Calculations on Hf3Nb5N8 (space group Fmm2, No. 42) ((001) in-plane biaxial strain of +3%) with PBEsol yield a lattice parameter a of 6.192 angstrom, a unit-cell edge length b of 11.31 angstrom, a cell parameter along the c axis of 10.23 angstrom, a ρ of 10.31 g/cm3, a mean nearest-neighbour (NN) spacing of 2.207 angstrom and a shortest N–neighbor distance in the first coordination shell of 2.189 angstrom.
With PBE, we obtain for Al3O4 (space group Imma, No. 74) (at 6 gigapascals) a lattice parameter a of 5.500 angstrom, a unit-cell edge length b of 6.033 angstrom, a cell parameter along the c axis of 8.037 angstrom, a ρ of 3.610 g/cm3, a mean nearest-neighbour (NN) spacing of 1.908 angstrom and a shortest Al–neighbor distance in the first coordination shell of 1.876 angstrom.
With r2SCAN, we obtain for GeSi7 (space group Amm2, No. 38) a lattice parameter a of 3.865 angstrom, a unit-cell edge length b of 7.728 angstrom, a cell parameter along the c axis of 10.93 angstrom, a ρ of 2.739 g/cm3 and a mean nearest-neighbour (NN) spacing of 2.359 angstrom.
With PBEsol, we obtain for Co3Cu3Sn2 (space group Pmm2, No. 25) (uniaxially strained by +1.2% along [100]) a lattice parameter a of 4.290 angstrom, a unit-cell edge length b of 5.301 angstrom, a cell parameter along the c axis of 4.573 angstrom, a ρ of 9.658 g/cm3, a mean nearest-neighbour (NN) spacing of 2.527 angstrom and a shortest Cu–neighbor distance in the first coordination shell of 2.470 angstrom.
Calculations on NaCoZr2F11 (space group C2/m, No. 12) (uniaxially strained by +1% along [010]) with PBEsol yield a lattice parameter a of 9.078 angstrom, a unit-cell edge length b of 6.780 angstrom, a cell parameter along the c axis of 7.734 angstrom, a ρ of 3.679 g/cm3, a mean nearest-neighbour (NN) spacing of 2.036 angstrom and a shortest F–neighbor distance in the first coordination shell of 1.944 angstrom. In the lab, NaCoZr2F11 (C2/m) shows a = 9.037, b = 6.7, c = 7.725 Å (diffraction, on the paper's own axes).
With PBEsol, we obtain for ZnSO4 (space group F-43m, No. 216) (at 6 gigapascals) a lattice parameter a of 7.620 angstrom, a ρ of 2.424 g/cm3, a mean nearest-neighbour (NN) spacing of 1.518 angstrom, a shortest O–neighbor distance in the first coordination shell of 1.452 angstrom, a maximum first-shell bond length around oxygen of 1.452 angstrom and a volume change of -6.332 %. As measured, ZnSO4 (orthorhombic, Pnma) at ambient pressure has a density of 3.8 g/cm³ (298 K).
Calculations on NaMn5O8 (space group Pmna, No. 53) with PBE+U yield a lattice parameter a of 6.152 angstrom, a unit-cell edge length b of 6.239 angstrom and a cell parameter along the c axis of 8.408 angstrom.
With rVV10, we obtain for AlB3N4 (space group Amm2, No. 38) a lattice parameter a of 2.651 angstrom, a unit-cell edge length b of 13.18 angstrom, a cell parameter along the c axis of 9.426 angstrom, a ρ of 2.328 g/cm3 and a mean nearest-neighbour (NN) spacing of 1.518 angstrom.
Calculations on CaMgRb2F6 (space group Fm-3m) with PBE yield a lattice parameter a of 8.619 angstrom, a ρ of 3.624 g/cm3, a mean nearest-neighbour (NN) spacing of 2.264 angstrom, a shortest F–neighbor distance in the first coordination shell of 2.039 angstrom and a maximum first-shell bond length around fluorine of 2.271 angstrom.
Calculations on bct Sn (space group I4/mmm, No. 139) with r2SCAN yield a lattice parameter a of 3.963 angstrom, a cell parameter along the c axis of 3.450 angstrom, a ρ of 7.277 g/cm3, a mean nearest-neighbour (NN) spacing of 3.291 angstrom, a shortest Sn–neighbor distance in the first coordination shell of 3.291 angstrom and a maximum first-shell bond length around tin of 3.450 angstrom. Experiment gives it a = 3.182, c = 5.831 Å (diffraction). Experiment gives Sn (white tin, I41/amd) a density of 7.29 g/cm³ (288 K).
Calculations on Fe13Co3 (space group P4/mmm, No. 123) with PBE yield a lattice parameter a of 5.703 angstrom, a cell parameter along the c axis of 5.693 angstrom, a ρ of 8.097 g/cm3, a mean nearest-neighbour (NN) spacing of 2.465 angstrom, a shortest Fe–neighbor distance in the first coordination shell of 2.462 angstrom and a maximum first-shell bond length around iron of 2.474 angstrom.
Calculations on SnSiO4 (space group C2) (at 3 GPa) with LDA yield a lattice parameter a of 4.843 angstrom, a unit-cell edge length b of 9.017 angstrom, a cell parameter along the c axis of 8.183 angstrom, a ρ of 3.923 g/cm3 and a mean nearest-neighbour (NN) spacing of 1.687 angstrom.
With PBE, we obtain for MnS (space group P63/mmc, No. 194) a lattice parameter a of 3.544 angstrom, a cell parameter along the c axis of 5.931 angstrom, a ρ of 4.478 g/cm3, a mean nearest-neighbour (NN) spacing of 2.527 angstrom, a shortest S–neighbor distance in the first coordination shell of 2.527 angstrom and a maximum first-shell bond length around sulfur of 2.527 angstrom. In the lab, MnS (cubic) shows a density of 3.99 g/cm³ (298 K).
Calculations on EuMnSiO4 (space group P212121, No. 19) with PBE+U yield a lattice parameter a of 5.716 angstrom, a unit-cell edge length b of 6.445 angstrom and a cell parameter along the c axis of 10.76 angstrom.
Calculations on SnO2 (space group P3221, No. 154) with PBEsol yield a lattice parameter a of 5.227 angstrom, a cell parameter along the c axis of 6.258 angstrom, a ρ of 5.071 g/cm3 and a mean nearest-neighbour (NN) spacing of 1.957 angstrom. Experiment gives SnO2 (P42/mnm) a density of 7 g/cm³ (288 to 298 K).
Calculations on SrCr2F10 (space group C2, No. 5) with PBE+U yield a lattice parameter a of 9.435 angstrom, a unit-cell edge length b of 6.922 angstrom, a cell parameter along the c axis of 7.570 angstrom and a conventional unit cell angle β of 116.1 degrees.
With PBE+D3(BJ), we obtain for WMo3S8 (space group Imm2, No. 44) ((010) in-plane biaxial strain of -1%) a lattice parameter a of 3.118 angstrom, a unit-cell edge length b of 24.24 angstrom, a cell parameter along the c axis of 5.401 angstrom, a ρ of 5.924 g/cm3, a mean nearest-neighbour (NN) spacing of 2.394 angstrom and a shortest Mo–neighbor distance in the first coordination shell of 2.393 angstrom.
With LDA, we obtain for Mg2CdZnO4 (space group P3m1, No. 156) (at 6 gigapascals) a lattice parameter a of 3.236 angstrom, a cell parameter along the c axis of 10.55 angstrom, a ρ of 5.040 g/cm3, a mean nearest-neighbour (NN) spacing of 1.946 angstrom, a shortest Zn–neighbor distance in the first coordination shell of 1.918 angstrom and a maximum first-shell bond length around zinc of 1.958 angstrom.
With rev-vdW-DF2, we obtain for BiMnS3 (space group C2/m) (+2.25% biaxial strain in the (010) plane) a lattice parameter a of 6.555 angstrom, a unit-cell edge length b of 10.73 angstrom, a cell parameter along the c axis of 6.725 angstrom, a ρ of 5.377 g/cm3, a mean nearest-neighbour (NN) spacing of 2.405 angstrom and a shortest Bi–neighbor distance in the first coordination shell of 2.704 angstrom.
With PBE+D3(BJ), we obtain for WReS2Se2 (space group R3m, No. 160) a lattice parameter a of 3.188 angstrom, a cell parameter along the c axis of 37.41 angstrom, a ρ of 8.958 g/cm3 and a mean nearest-neighbour (NN) spacing of 2.443 angstrom.
With PBEsol, we obtain for MnCdTe2 (space group R3m, No. 160) (NSP calculation) a lattice parameter a of 4.238 angstrom, a cell parameter along the c axis of 21.21 angstrom, a ρ of 6.381 g/cm3 and a mean nearest-neighbour (NN) spacing of 2.545 angstrom.
With r2SCAN, we obtain for LaYAl2O6 (space group R32, No. 155) (uniaxially strained by +1% along [0001]) a lattice parameter a of 5.307 angstrom, a cell parameter along the c axis of 13.03 angstrom, a ρ of 5.921 g/cm3, a mean nearest-neighbour (NN) spacing of 1.990 angstrom, a shortest Al–neighbor distance in the first coordination shell of 1.892 angstrom and a maximum first-shell bond length around aluminum of 1.914 angstrom.
With PBE+D3(BJ), we obtain for TiSnSe4 (space group P3m1, No. 156) (uniaxially strained by +2.25% along [0001]) a lattice parameter a of 3.669 angstrom, a cell parameter along the c axis of 12.32 angstrom, a ρ of 5.578 g/cm3, a mean nearest-neighbour (NN) spacing of 2.637 angstrom, a shortest Ti–neighbor distance in the first coordination shell of 2.585 angstrom and a maximum first-shell bond length around titanium of 2.592 angstrom.
With PBE, we obtain for Ge5Sn3 (space group P3m1) (-1.2% uniaxial strain along [0001]) a lattice parameter a of 4.319 angstrom, a cell parameter along the c axis of 13.95 angstrom, a ρ of 5.301 g/cm3, a mean nearest-neighbour (NN) spacing of 2.574 angstrom, a shortest Sn–neighbor distance in the first coordination shell of 2.651 angstrom and a maximum first-shell bond length around tin of 2.858 angstrom.
Calculations on TiPt2NiSi4 (space group Pm, No. 6) with PBE yield a lattice parameter a of 5.510 angstrom, a unit-cell edge length b of 3.510 angstrom, a cell parameter along the c axis of 6.124 angstrom, a ρ of 8.542 g/cm3, a mean nearest-neighbour (NN) spacing of 2.428 angstrom and a conventional unit cell angle β of 90.82 degrees.
Calculations on KLiMn3S6 (space group C2) (at 12 GPa) with PBEsol (remark: doubtful) yield a lattice parameter a of 5.175 angstrom, a unit-cell edge length b of 9.691 angstrom, a cell parameter along the c axis of 6.805 angstrom, a ρ of 4.224 g/cm3, a mean nearest-neighbour (NN) spacing of 2.273 angstrom and an average distance from the S site to its 3 nearest neighbors of 2.236 angstrom.
With PBEsol, we obtain for InScN2 (space group P-4m2, No. 115) ((001) in-plane biaxial strain of -0.5%) a lattice parameter a of 3.482 angstrom, a cell parameter along the c axis of 4.882 angstrom, a ρ of 5.268 g/cm3, a mean nearest-neighbour (NN) spacing of 2.108 angstrom, a shortest In–neighbor distance in the first coordination shell of 2.164 angstrom and a maximum first-shell bond length around indium of 2.164 angstrom.
Calculations on Hf4AlGa (space group I422) with PBE yield a lattice parameter a of 6.778 angstrom, a cell parameter along the c axis of 5.283 angstrom, a ρ of 11.09 g/cm3 and a mean nearest-neighbour (NN) spacing of 2.808 angstrom.
With PBE, we obtain for PtIn2 (space group Fm-3m) a lattice parameter a of 6.459 angstrom, a ρ of 10.47 g/cm3 and a mean nearest-neighbour (NN) spacing of 2.797 angstrom. As measured, PtIn2 (Fm-3m) has a = 6.35 Å (C1 (fluorite or antifluorite type)) and a density of 10.94 g/cm³ (damiaoite).
With PBE, we obtain for InGa2AlO6 (space group R3, No. 146) a lattice parameter a of 5.143 angstrom, a cell parameter along the c axis of 13.65 angstrom, a ρ of 6.009 g/cm3, a mean nearest-neighbour (NN) spacing of 1.953 angstrom, a shortest In–neighbor distance in the first coordination shell of 2.103 angstrom and a maximum first-shell bond length around indium of 2.292 angstrom.
Calculations on NbAs2 (space group C2/m, No. 12) (starting from the C2/m structure) with PBE yield a lattice parameter a of 9.437 angstrom, a unit-cell edge length b of 3.410 angstrom, a cell parameter along the c axis of 7.865 angstrom, a ρ of 7.313 g/cm3, a mean nearest-neighbour (NN) spacing of 2.628 angstrom and a conventional unit cell angle β of 119.4 degrees. In experiments on it, a = 9.356, b = 3.382, c = 7.797 Å (powder XRD, on the paper's own axes) and the density is 7.41 g/cm³ (monoclinic).
Calculations on CaFeOS (space group Cmc21, No. 36) ((001) in-plane biaxial strain of -0.5%) with PBE yield a lattice parameter a of 3.727 angstrom, a unit-cell edge length b of 6.483 angstrom, a cell parameter along the c axis of 11.15 angstrom, a ρ of 3.550 g/cm3, a mean nearest-neighbour (NN) spacing of 2.078 angstrom and a shortest O–neighbor distance in the first coordination shell of 1.881 angstrom.